{"formula": "InN", "case": "-0.75% biaxial strain parallel to (0001)", "measured": "InN (F-43m): highest zone-centre phonon = 457 cm⁻¹ (film, Raman scattering)", "xc": "PET-OMat-S+D3(BJ) (machine-learned potential)", "remark": "without LO-TO splitting", "highest Γ-point phonon frequency [1/cm]": 559}
{"formula": "LiAuSb", "sg": "P4/nmm", "xc": "DFT (PBEsol)", "density of states N(E) averaged over approximately EF ± 0.2 eV [states/eV per atom]": 0.474}